{"formula": "Co3YB2", "sg": "P6/mmm", "xc": "r²SCANh", "formation energy from the elements [eV per atom]": -0.32}
{"formula": "Yb2Ti2O7", "sg": "Fd-3m", "xc": "rVV10", "formation energy from the elements [eV per atom]": -3.30}
{"formula": "WNa3O4Cl", "sg": "P4/nmm", "xc": "revTPSS", "formation energy from the elements [eV per atom]": -2.05}
{"formula": "D022 TaPd3", "sg": "I4/mmm", "xc": "SCAN", "formation energy from the elements [eV per atom]": -0.50, "expt.": "formation enthalpy -144.4 kJ/mol (direct synthesis calorimetry at 1473 K)"}
{"formula": "cubic zinc(II) sulfide", "xc": "PET-OMat (a learned potential that was trained on PBE), at its own relaxed structure and not DFT's", "formation energy from the elements [eV per atom]": -0.81, "expt.": "formation enthalpy -203 kJ/mol, or -1.05 eV/atom (zinc blende, 298 K)"}
{"formula": "A15 vanadium-gallium", "xc": "revPBE+D3", "formation energy from the elements [eV per atom]": -0.20}
{"formula": "lanthanum hexaboride", "sg": "Pm-3m", "xc": "revTPSS", "formation energy from the elements [eV per atom]": -0.59, "expt.": "formation enthalpy -400 kJ/mol (cubic hexaboride)"}
{"formula": "NiCeC2", "sg": "Amm2", "xc": "r²SCAN+D4", "formation energy from the elements [eV per atom]": -0.34}
{"formula": "natrotantite (Ta4Na2O11)", "xc": "HSE06, corrected for spin-orbit coupling", "formation energy from the elements [eV per atom]": -2.83}
{"formula": "WCl4", "sg": "C2/m", "xc": "vdW-DF2", "formation energy from the elements [eV per atom]": -1.10, "expt.": "formation enthalpy -0.919 eV/atom (298 K)"}
{"formula": "hexagonal yttrium monoaluminate", "sg": "P63/mmc", "xc": "PBE+D3", "formation energy from the elements [eV per atom]": -3.31, "expt.": "YAlO3 (perovskite, Pnma): formation enthalpy -1813.4 kJ/mol (298 K)"}
{"formula": "Cd12Ge17B8O58", "sg": "P-4", "xc": "RPBE", "formation energy from the elements [eV per atom]": -1.52}